Calculated properties

Mo3Fe2CuN [Fd-3m] / r²SCAN / crystallographic density Dx 9.14 g cm⁻³ / E_hull (compound itself excluded from the hull) 73 meV/atom / cohesive energy (E_coh) 5.07 eV per atom / density of states at the Fermi energy 0.36 per eV per atom
(30-32)-oriented Cu7Ge2 surface [P-62m, hexagonal] / PBEsol / γ_surf 1.1 J m-2
cubic Sc2O3 [Ia-3] / r²SCAN / compression modulus 182 GPa; vs experiment: bulk modulus 189 GPa (powder, equation of state)
ZnBe3Te4 [P-43m], temperature: 300 / Boltzmann equation in the hybrid HSE06 / average lattice thermal conductivity at 300 K from the Boltzmann transport equation (HSE06) 25.66 W/m·K / HSE06 Boltzmann-transport lattice thermal conductivity κl along the poorest-conducting direction at 300 K 25.66 W/m·K / κL anisotropy (max/min) at 300 K from the HSE06 phonon BTE 1.00 / avg. phonon linewidth/frequency (300 K, BTE, HSE06) 0.40 % / fractional contribution of the wave-like channel to κph at T = 300 K (BTE, HSE06 force constants) 1.00 %
AlGeSe [R-3m, rhombohedral] / a photodiode's simulation (drift-diffusion, with HSE06's gap and carriers and r2SCAN+rVV10's spectrum) / bandwidth × quantum efficiency 0.00 GHz / quantum efficiency at a wavelength of 940 nm 0.00 %
Li2CaB3 [Cmcm, orthorhombic] / r2SCAN, from the optical spectrum / conduction-electron plasma energy 4.87 eV
Y2Zr6O15 [Amm2, orthorhombic] / r²SCAN / V/N 12 A^3/atom
LiBaN [P42/mmc, tetragonal] / r2SCAN+rVV10 / net magnetization 0.0 Bohr magnetons per atom
(20-21)-oriented yttrium antimonide surface [P-6m2, hexagonal] / r²SCAN / γ_surf 0.8 J m-2
Li2HgSiTe4 [I-42m] / HSE06 / computed Eg^dir 1.62 eV
Hf5Ir3B [P63/mcm] / PBEsol / ΔHf -0.7 eV per atom
Cr9C7N2 [Amm2] / r²SCAN / G 284 GPa / modulus of elasticity 678 GPa
KBaCu2Sb2 [Pnnm, orthorhombic] / r2SCAN+rVV10 / G 25 GPa / modulus of elasticity 62 GPa
Ta6O5N2 [I4/mmm, tetragonal] / HSE06 / computed electronic band gap 0.0 eV
rhombohedral nickel trifluoride [R-3c, rhombohedral] / r²SCAN / site magnetic moment (max.) 0.93 Bohr magnetons / magnetisation μ0M 0.27 T / absolute spin polarisation at the Fermi level 100 % / energy of the lowest non-ferromagnetic order relative to the ferromagnetic state 40 meV per magnetic atom
ScRu2Ge2 [P4/nmm] / r²SCAN / ΔHf -0.4 eV per atom
Cr2(SO4)3 [R-3] / r2SCAN+U / site magnetic moment (max.) 2.43 Bohr magnetons / magnetisation μ0M 0.00 T / energy of the lowest non-ferromagnetic order relative to the ferromagnetic state -2 meV per magnetic atom
KLiMgSiS4 [I-4] / r2SCAN+rVV10 / compression modulus 39 GPa
Cs2CaSnF6 [Fm-3m, cubic] / HSE06+D3 / net magnetization 0.0 Bohr magnetons per atom
Cs3TaNb2O6F6 [Pc, monoclinic] / r²SCAN / high-frequency dielectric constant ε∞ 3.34 / frequency of the lowest Γ-point optical mode 31 cm-1 / highest zone-centre vibrational frequency including the LO shift 940 cm-1 / mean infrared-active phonon frequency 44 cm-1
InSbOS2 [Pnma] / r2SCAN+rVV10 / V/N 22 A^3/atom
Ge3SiO8 [Pmmm], temperature: 300 / Boltzmann equation in r2SCAN / directionally averaged lattice contribution to the thermal conductivity at 300 K (DFT, r2SCAN) 38.8 W/m·K / κ_lat along the lowest-conductivity axis (T = 300 K, BTE, r²SCAN) 29.89 W/m·K / max/min LTC anisotropy at 300 K (DFT-r2SCAN + BTE) 1.76 / average phonon linewidth-to-frequency ratio at 300 K from the Boltzmann transport equation with r2SCAN 0.89 % / Wigner coherence term as a fraction of the total lattice thermal conductivity at 300 K (r2SCAN, Boltzmann transport) 1.35 %
TiNbMo2N2 [P4mm, tetragonal] / r²SCAN / V/N 12 A^3/atom
KLaSn3Te5 [R3m, rhombohedral], temperature: 600, bands: hse06, carriers: electrons, doping: 19 / AMSET without the carriers' screening of phonons (r2SCAN's bands fitted to HSE06's, with spin-orbit coupling) / μe (AMSET, 600 K) 10 cm²/Vs / AMSET electron mobility along the second-best axis at 600 K 15 cm²/Vs / POP share of the total electron scattering rate at 600 K (pure crystal) 90 % / electron POP scattering rate at 600 K (undoped crystal) 219.1 per ps / AMSET-calculated mobility at 600 K for an electron concentration of 10¹⁹ cm⁻³ 10 cm²/Vs / electrical conductivity at an electron concentration of 10¹⁹ cm⁻³ and 600 K (AMSET) 16 S/cm
Zr6CoSn2 [P-62m, hexagonal] / r²SCAN / net magnetization 0.0 Bohr magnetons per atom
(0001)-oriented CdI2-type hafnium disulfide surface / r2SCAN+rVV10 / γ_surf 0.2 J m-2
ZnGaNOF6 [Pnma], (010) surface / r2SCAN+rVV10 (remark: perhaps lowered by a distortion) / γ_surf 0.7 J m-2
monoclinic FePO4 [P21/c] / r2SCAN+U / computed Eg^dir 3.04 eV
Ca2AgNi2V2O8(AsO4) [P21/c, monoclinic] / r2SCAN+U / compression modulus 100 GPa
WPtBe4 [F-43m, cubic] / r²SCAN / net magnetization 0.0 Bohr magnetons per atom
Ag2HgZn2 [I4/mmm] / r2SCAN+rVV10 / charge-current spin polarization Pj (majority spin positive) 0.00 % / √⟨v_F²⟩ 12.96 10⁵ m/s / lowest intraband plasma frequency over all polarization directions 8.10 eV / ρλ product 9.6 10⁻¹⁶ Ω m² / product of bulk resistivity and mean free path along the most favourable axis 9.2 10⁻¹⁶ Ω m² / ρλ along the worst axis 10.5 10⁻¹⁶ Ω m²
(113)-oriented TaMo3 surface [P4/nmm, tetragonal] / r²SCAN / electron work function 3.9 eV